Calculated properties

Crystal & Symmetry & Case & Functional & Remark & Result & measured \\
\hline
wurtzite ZnTe & P63mc & - & PBE & - & net spin moment 0.00 μ_B/atom & - \\
NbReO2(PO4)2 & P-1, #2 & - & r²SCAN & - & bulk modulus 81 GPa & - \\
inverse spinel MgIn2S4 & Imma, #74 & - & DD-r²SCANH with spin-orbit coupling & - & calculated bandgap energy 2.44 eV & - \\
Mn3V2SbO12 & Cc, #9 & - & r²SCAN+U & - & net spin moment 0.67 μ_B/atom & - \\
TlWCl6 & P4_2/mmc, #131 & - & a test of r²SCAN+U+rVV10's magnetic order (no splitting calculated) & - & HSE06 mean altermagnetic band splitting 0.000 eV & - \\
Rb2CrCl4 & Cmce, #64 & - & PBE & - & V/N 30.2 Å^3/atom & Rb2CrCl4 (I4/mmm): volume 29.78 Å³/atom (diffraction) \\
FeHfF6 & P-1 & - & r²SCAN+U & - & D_calc 4.75 g/cc; E_hull (compound itself excluded from the hull) 15 meV/atom & - \\
TbZnSn & P63mc & - & r²SCAN & 4f moments left out & net spin moment 0.00 μ_B/atom & - \\
Cs2MgPb4 & P2_1, #4 & without spin polarization & PBE & - & V/N 49.0 Å^3/atom & - \\
Br & Cmcm, #63 & - & r²SCAN+D3 & - & V/N 31.6 Å^3/atom & Br (Cmce): volume 33.99 Å³/atom (250 K, diffraction) \\
YCu3O4 & Pm-3n & - & PBE & - & ΔH_f -1.41 eV atom⁻¹ & - \\
Rb2Os2Mo6O27 & P-1, #2 & element: O & r²SCAN+U & - & V_zz(O) 4.92 10²¹ V/m²; field-gradient asymmetry (V_xx − V_yy)/V_zz at the O nucleus 0.10; ¹⁷O quadrupolar coupling constant 3.05 MHz; ¹⁷O ν_NQR (highest-frequency line) 0.91 MHz & - \\